compound & space group & case & experiment & functional & remark & result \\
\hline
trigonal Ga$_2$NP & P3m1, #156 & (11-20) surface, 5.3 Å film & - & DFT (PBE) & - & surface energy 0.54 J/m2 \\
hexagonal HfMoN$_2$ & P-6m2, #187 & (11-20) surface, 9.0 Å film & - & DFT (PBE) & - & work function 2.79 eV \\
monoclinic HfTi$_2$TaSi$_8$ & Pm, #6 & Pb-on-Ti substitution (site 2 of 2), 1 in 4 & - & DFT (PBEsol) & - & density of states within about 0.4 eV of the Fermi level 0.360 states/eV per atom \\
monoclinic ZrO$_2$ & - & (001) surface, 10.6 Å film & - & DFT (PBE) & - & mean distance to the nearest neighbour 2.012 Å; distance between the film's outermost nuclei 10.05 Å; shortest distance between two atoms 1.975 Å \\
3R-MoS$_2$ & - & - & volume = 17.68 Å³/atom (diffraction) & DFT-LDA & - & volume 16.8 Å³/atom \\
Ti$_2$N$_2$ClBr & - & neutral Br on the Cl site in a sheet, 24-atom cell & - & DFT (r2SCAN) & doubtful & ionization energy 6.53 eV \\
orthorhombic MgCd$_2$Te$_2$S & Imm2, #44 & - & - & DFT (r2SCAN) & - & volume 30.8 Å³/atom \\
trigonal SnSi$_3$ & P3m1, #156 & - & - & DFT (r2SCAN) & - & shear modulus (Hill average) 52.16 GPa; Young's modulus (Hill average) 127.5 GPa; elastic constant C11 152.9 GPa; elastic constant C12 41.57 GPa; elastic constant C13 29.13 GPa; elastic constant C33 184.4 GPa \\
bulk Janus 3R-MoSSe & - & sheet, 2 layers & - & HSE06@PBE & doubtful & electron affinity 4.53 eV \\
monoclinic Zr$_3$Ti$_2$C$_5$ & C2/m, #12 & neutral missing Zr atom (site 1 of 2), 30-atom cell, from the pure elements & - & DFT (PBE) & - & defect formation energy 8.70 eV \\
monoclinic Mg$_3$Zn$_2$O$_5$ & C2/m, #12 & (100) surface, 13.0 Å film & - & DFT (PBEsol) & - & ionization energy 4.18 eV \\
2H-CuInO$_2$ & - & (11-20) surface, 6.7 Å film & - & PBEsol+D3 & - & ionization energy 4.79 eV \\
orthorhombic HfZrN & Pmn2$_1$, #31 & (100) surface, 6.5 Å film & - & DFT (PBEsol) & - & density of states within about 0.2 eV of the Fermi level 0.904 states/eV per atom \\
orthorhombic Ni$_2$Pt$_4$Si$_3$ & Amm2, #38 & - & - & MACE-MPA-0 (machine-learned potential) & - & bulk modulus 173 GPa \\
Ni & - & (111) film, about 14 Å thick & - & DFT-LDA & - & lattice constant a 2.422 Å; mean distance to the nearest neighbour 2.411 Å; height between the outermost atoms 11.82 Å \\
InAl5N6 & P3m1 & Si substituting for Al (site 3 of 5), 1 in 20 & - & RPBE & doubtful: it includes the strain energy of another functional's geometry & substitution energy 2.07 eV \\
C54 TiSi2 & Fddd & neutral Ti vacancy, 36-atom cell & - & DFT (r2SCAN) & - & density of states within about 0.4 eV of the Fermi level 0.382 states/eV per atom \\
rhombohedral Hf$_3$Zr$_2$C$_5$ & R-3m, #166 & N-on-C substitution (next to 6 Zr), 20% N & - & DFT (PBEsol) & - & lattice constant a 3.264 Å; lattice constant c 39.86 Å; mean distance from the doped site to its 6 nearest neighbours 2.325 Å; change in volume per atom -1.321 % \\
B2 CoAl & Pm-3m & (110) surface, 8.0 Å film & - & DFT (r2SCAN) & - & density of states within about 0.2 eV of the Fermi level 0.604 states/eV per atom \\
CuPt-ordered InGaAs$_2$ & R3m, #160 & (11-20) surface, 8.4 Å film & - & PBE+D3(BJ) & - & electron affinity 4.02 eV \\
tetragonal TiTaRu$_2$ & P4/mmm, #123 & (110) surface, 4.3 Å film & - & r²SCAN+rVV10 & - & density of states within about 0.2 eV of the Fermi level 0.767 states/eV per atom \\
cubic Hf$_3$N$_4$ & I-43d, #220 & - & - & DFT (PBEsol) & - & shear modulus (Hill average) 24.52 GPa; Young's modulus (Hill average) 69.46 GPa; elastic constant C11 149.6 GPa; elastic constant C12 132.0 GPa; elastic constant C44 47.16 GPa; Poisson's ratio (Hill average) 0.416 \\
monoclinic KLaPdO$_3$ & C2/m, #12 & - & - & PBE0@PBE & - & calculated smallest direct gap 3.235 eV \\
cubic Sc$_2$CuAl & Fm-3m, #225 & - & - & DFT (r2SCAN) & - & density of states within about 0.4 eV of the Fermi level 0.669 states/eV per atom \\